Simulation summary

HSE predicts that manganese disulfide (MnS$_{2}$) (R-3m) has a calculated energy gap of 0.51 eV. When MnS2 (Pa-3) is measured, the band gap is 2.0 eV (approximate value quoted from Zhou et al.).